DFT results

[HSE06 hybrid DFT] AgZn2GaO4 (I-42m, No. 121), (100)-oriented surface, t_film = 4.8 Å: ionization potential (IP) = 7.4 eV
[r2SCAN meta-GGA] InAl4PSb4 (I-4), (100) surface, 9.6 Å film: ionization potential (IP) = 5.1 eV
[HSE12] Na4AgI5 (R-3m, No. 166), (11-20)-oriented surface, t_film = 6.7 Å: ionization potential (IP) = 5.9 eV
[HSE06+D3] HgTeCl (P-1, No. 2), 2D slab, 3-layer-thick film: ionization potential (IP) = 5.8 eV
[DFT (PBEsol)] LiMgH3 (R-3), (11-20) surface, 7.4 Å film: ionization potential (IP) = 5.3 eV
[HISS] SrNiF4 (Cmc2_1, No. 36), (010)-oriented surface, t_film = 14.3 Å (remark: not the ground state): ionization potential (IP) = 8.6 eV
[r2SCAN meta-GGA] NaMg2AlSe4 (I-42m), (100) surface, 12.6 Å film: ionization potential (IP) = 5.9 eV
[AM05] germanium telluride (P4/m, No. 83), (001)-oriented surface, t_film = 9.9 Å: ionization potential (IP) = 4.8 eV
[MS2] β-arsenic tritelluride, 2D slab, number of layers: 1: ionization potential (IP) = 4.9 eV
[HSE06+D3] ZrPtSSe3 (Pm), sheet, 3 layers (remark: doubtful): ionization potential (IP) = 5.5 eV
[r2SCAN+D4] SrCuO6I (P312), (11-20) surface, 10.3 Å film: ionization potential (IP) = 6.5 eV
[vdW-DF3-opt1] InGa4NAs4 (Cm, No. 8), (010)-oriented surface, t_film = 7.8 Å: ionization potential (IP) = 5.2 eV
[PBEsol+D3] CaMg2S3 (P-3m1, No. 164), (10-10)-oriented surface, t_film = 9.8 Å: ionization potential (IP) = 4.0 eV
[r2SCAN+D4] HgZnO2 (R-3m, No. 166), (11-20)-oriented surface, t_film = 4.8 Å: ionization potential (IP) = 5.7 eV
[r2SCAN meta-GGA] LaAgOSe (P4/nmm, No. 129), (100)-oriented surface, t_film = 10.2 Å: ionization potential (IP) = 3.8 eV
[optPBE-vdW] Ba2Bi2O2Te3 (C2/m, No. 12), (010)-oriented surface, t_film = 4.3 Å: ionization potential (IP) = 4.9 eV
[r2SCAN meta-GGA] Lu2ZrO5 (Cmcm, No. 63), (001)-oriented surface, t_film = 5.4 Å: ionization potential (IP) = 4.6 eV
[DFT-LDA] Mg2ZnS2Se (Cmc2_1, No. 36), (100)-oriented surface, t_film = 17.9 Å: ionization potential (IP) = 6.1 eV
[HSE06 hybrid DFT] CdAl4As4Se (R3m, No. 160), (11-20)-oriented surface, t_film = 4.0 Å: ionization potential (IP) = 6.1 eV
[HSE06 hybrid DFT] CdZnO2 (Cmc21), (010) surface, 12.6 Å film: ionization potential (IP) = 6.1 eV
[WC] hexagonal YH3O3, (10-10)-oriented surface, t_film = 10.8 Å: ionization potential (IP) = 5.6 eV
[DFT (PBEsol)] CdInSbS (R3m), (11-20) surface, 8.8 Å film: ionization potential (IP) = 5.1 eV
[DFT (PBEsol)] CaZn2P2 (P-3m1, No. 164), (10-11)-oriented surface, t_film = 6.1 Å: ionization potential (IP) = 4.8 eV; vs measured: CaZn2P2 (P-3m1): ionisation energy 5 eV (powder, photoelectron yield spectroscopy)
[v2-sregTM] platinum diselenide (R-3m, No. 166), 2D slab, 5-layer-thick film: ionization potential (IP) = 5.1 eV